When SnSi5C3Ge3 [P3m1] is calculated with GFN1-xTB (tight binding), the volume is 17.1 Å³ per atom.
When CoPdSi2 [P21] (-3% uniaxial strain along [010]) is calculated with PET-OMat-S (machine-learned potential), the volume is 12.5 Å³ per atom.
We ran PBE+D3(BJ) on Ti2SSe3 [P3m1] and found that its volume is 19.9 Å³ per atom.
We ran PBE on FeO [P42/mmc] (remark: not the ground state) and found that its volume is 10.4 Å³ per atom. When FeO (R-3m) is measured, the volume is 10.04 Å³/atom (12 K, diffraction).
When BaGa5 [P6/mmm] is calculated with r²SCAN, the volume is 22.5 Å³ per atom.
When B2 AgCd is calculated with r2SCAN+rVV10, the volume is 18.3 Å³ per atom. In the lab, it shows a volume of 18.46 Å³/atom (diffraction).
When NNb [Fm-3m] is calculated with vdW-DF-C09, the volume is 10.6 Å³ per atom. When it is measured, the volume is 10.52 Å³/atom (diffraction).
When AgNa3S2 [Ibam] (under biaxial strain of -0.5% in the (001) plane) is calculated with SevenNet-l3i5 (machine-learned potential), the volume is 23.6 Å³ per atom. As measured, unstrained AgNa3S2 (Ibam) has a volume of 23.06 Å³/atom (diffraction).
When Al2NiRu [I4/mmm] is calculated with vdW-DF-cx, the volume is 12.6 Å³ per atom.
When AlBiS3 [R3c] (at 1 GPa) is calculated with LDA, the volume is 20.1 Å³ per atom.
When ordered W0.5Mo0.5O3 [P4/mmm] is calculated with MACE-MPA-0 (machine-learned potential), the volume is 14.3 Å³ per atom.
When TiSi2O6 [C222] (+2% biaxial strain in the (001) plane) is calculated with rigid-ion Morse (force field), the volume is 15.7 Å³ per atom.
When ScVZn2 [P4/mmm] is calculated with MACE-MPA-0 (machine-learned potential), the volume is 16.3 Å³ per atom.
We ran PBEsol on Pt3Ru7 [Amm2] (uniaxial strain ∥ [001]: -2.4%) and found that its volume is 13.7 Å³ per atom.
When perovskite GdO3Sc (uniaxial strain ∥ [010]: +0.8%) is calculated with PET-OMat-S (machine-learned potential), the volume is 12.8 Å³ per atom. In experiments on unstrained GdO3Sc (Pnma), the volume is 12.47 Å³/atom (diffraction).
We ran GFN1-xTB (tight binding) on CGe2Si5 [R3m] and found that its volume is 19.7 Å³ per atom.
We ran r²SCAN on Al4Ba [I4/mmm] (under biaxial strain of +3% in the (001) plane) and found that its volume is 24.5 Å³ per atom.
When O6RuSr2Ti [P4/mmm] (under biaxial strain of -0.8% in the (001) plane) is calculated with MACE-MPA-0 (machine-learned potential), the volume is 12.3 Å³ per atom.
When RuPdGe2 [Pmn21] (-0.75% biaxial strain in the (100) plane) is calculated with PET-OMat-S (machine-learned potential), the volume is 15.6 Å³ per atom.
We ran CHGNet 0.3.0 (machine-learned potential) on MgCdCu4Si2Se8 [Pm] (-1% biaxial strain in the (001) plane) and found that its volume is 22.8 Å³ per atom.
When ordered In0.5Ga0.5Se [P-6m2] is calculated with PBE+D3, the volume is 27.8 Å³ per atom.
We ran SevenNet-0 (machine-learned potential) on Cu2NiPt [C2/m] and found that its volume is 12.7 Å³ per atom.
We ran PBE on Ni4Pt3 [Cm] (in the ferromagnetic phase) and found that its volume is 13.1 Å³ per atom.
We ran PBEsol on C2SiTi [P63mc] (at 12 GPa) and found that its volume is 11.0 Å³ per atom.